DFT results

Compound & Space group & Case & Method & Remark & Result & lab value \\
\hline
ZrO2 & P42/nmc & +2% uniaxial strain along [100] & GW (G₀W₀@PBE) & - & theoretical bandgap energy 5.4 eV & unstrained ZrO2 (tetragonal, P42/nmc): band gap = 5.8 eV \\
barium silicide (BaSi₂) & P6/mmm & - & PW91 & - & theoretical bandgap energy 0.0 eV & BaSi2 (orthorhombic): band gap = 1.3 eV (polycrystal, resistivity vs temperature) \\
TaWC₂ & Fd3̄m & - & GGA-PBE & - & volume per atom 11 Å³/atom & - \\
AuCu₂Co & F4̄3m & - & rVV10 & - & heat of formation 0.2 eV per atom & - \\
rhombohedral Al4C3 & R-3m & -1.5% biaxial strain in the (0001) plane & PET-OMAD-S (machine-learned potential) & - & E_strain 7.100 meV atom⁻¹; mean in-plane normal stress in the tension-positive convention -6.785 GPa & - \\
V₂Se₅ & I4/mmm & external pressure of 3 GPa & GGA-PBEsol & - & density of states within about 0.2 eV of the Fermi energy 0.702 states/eV per atom & - \\
Al3Pt & Pm-3m & - & GGA-PBEsol & - & crystallographic density Dx 7.720 g/cm^3; avg. NN distance rNN 2.759 Å; lattice constant a 3.901 Å; ⟨d⟩ from the Al site to its 12 NNs 2.759 Å & - \\
PtWS₂Te₂ & P3m1 & - & GGA-PBE & doubtful: it includes the strain energy of another functional's geometry & heat of formation -0.2 eV per atom & - \\
TiSeTe & P-6m2 & on the lattice of MoSeTe & optB88-vdW & - & density of states within about 0.2 eV of the Fermi energy 0.643 states/eV per atom & - \\
GeSi₂N₄ & P2₁/m & biaxially strained by -1% in the (010) plane & GFN1-xTB (tight binding) & - & conduction-band effective mass 1.07 mₑ & - \\
ZrAsBr & - & 2D sheet, uniaxially strained in-plane by +1.2%, normal to a shortest lattice vector & GGA-PBEsol & - & E_strain 0.815 meV atom⁻¹; uniaxial membrane stress (negative in compression) 0.618 N/m & - \\
InSi2TaO8 & I-4m2 & - & GGA-PBE & - & hole effective mass (harmonic mean over directions) 2.495 mₑ & - \\
MnNiAl & P6₃/mmc & [11̄00] axis strained uniaxially by +1% & PET-OMat-S (machine-learned potential) & - & E_strain 0.806 meV atom⁻¹; uniaxial normal stress (compression negative) 2.043 GPa & - \\
Cu₂CdSnO₄ & C2/m & biaxially strained by +1% in the (001) plane & GGA-PBEsol & - & volume per atom 14 Å³/atom & - \\
Au2GaSn2Sb & P-4m2 & - & MACE-MPA-0 (machine-learned potential) & without LO-TO splitting & maximum zone-center phonon frequency (no LO-TO splitting) 137 1/cm & - \\
MnP-type nickel monosilicide & Pnma & - & GGA-PBEsol & - & volume per atom 12 Å³/atom & volume = 12.15 Å³/atom (diffraction) \\
zinc-blende CdS & F-43m & +1% biaxial strain in the (001) plane & GGA-PBE & - & volume per atom 26 Å³/atom & unstrained CdS (F-43m): volume = 24.81 Å³/atom (diffraction) \\
vanadium(IV) telluride (VTe₂) & - & 2D sheet, using the MoTe₂ cell parameters & revPBE & - & net magnetic moment μ 0.3 Bohr magnetons per atom & - \\
scandium(III) phosphate (ScPO₄) & I4̄ & - & revPBE+D3(BJ)-ATM & - & C33 29.12 GPa; C44 2.71 GPa; Poisson's ratio (Hill) 0.225; polycrystalline P-wave velocity 2.916 km s⁻¹; transverse elastic wave velocity in the polycrystal 1.738 km s⁻¹; θD^el 215.0 K & - \\
ordered Cd₀.₅Zn₀.₅O & Cm & biaxially strained by -2% in the (001) plane & GGA-PBEsol & - & volume per atom 13 Å³/atom & - \\
PbSiCSn & R3m & using the GeSiCSn cell parameters & r2SCAN+rVV10 & - & density of states within about 0.2 eV of the Fermi energy 0.288 states/eV per atom & - \\
Sn₂GeSi₃N₈ & Pm & - & GGA-PBEsol & - & shortest Sn–neighbor distance in the first coordination shell 1.963 Å; longest Sn–X distance (X = first-shell neighbor) 2.060 Å & - \\
TaSbO₅ & I4mm & - & GGA-PBE & - & volume per atom 19 Å³/atom & - \\
CdAuAlS₄ & R3m & - & MACE-MPA-0 (machine-learned potential) & doubtful: it relaxed to a cell whose proportions differ from the given one's by over 8%; without LO-TO splitting & maximum zone-center phonon frequency (no LO-TO splitting) 425 1/cm & - \\
AgBiPI & R3m & - & DFT-LDA & - & volume per atom 25 Å³/atom & - \\
ZrSnSe₄ & - & 2D sheet, uniaxial ε = +0.5% along the shortest lattice translation & GGA-PBEsol & - & density of states within about 0.2 eV of the Fermi energy 0.204 states/eV per atom; E_strain 0.164 meV atom⁻¹; uniaxial membrane stress (negative in compression) 0.213 N/m & - \\
Ga₃PSb₂ & Imm2 & - & MACE-MPA-0 (machine-learned potential) & without LO-TO splitting & maximum zone-center phonon frequency (no LO-TO splitting) 337 1/cm & - \\
Sn3S5Se & P3m1 & - & PBE+D3(BJ) & - & heat of formation -0.5 eV per atom & - \\
CoFe & R3̄m & [0001] axis strained uniaxially by +1.5% & GGA-PBEsol & - & lattice constant a 2.478 Å; c-axis lattice parameter 12.26 Å; crystallographic density Dx 8.770 g/cm^3; avg. NN distance rNN 2.478 Å; shortest Co–neighbor distance in the first coordination shell 2.478 Å; longest Co–X distance (X = first-shell neighbor) 2.495 Å & unstrained CoFe (wairauite, Pm-3m): density = 8.2 g/cm³ \\
MgCd₃S₂Se₂ & P3m1 & - & PBEsol+D3 & - & hole effective mass (harmonic mean over directions) 0.322 mₑ; Voigt–Reuss–Hill shear modulus 12.85 GPa; Young's modulus (Voigt–Reuss–Hill average) 36.16 GPa; C11 83.20 GPa; C12 58.36 GPa & - \\
HfZrTi₂Se₈ & - & 2D sheet & GGA-PBEsol & - & lattice constant a 3.602 Å; cell length b 12.48 Å; avg. NN distance rNN 2.573 Å; distance between the outermost atomic planes 3.187 Å & - \\
SnPtSe₄ & - & 2D sheet, +1% in-plane biaxial strain & DFT-LDA & - & electron affinity (EA) 4.9 eV & - \\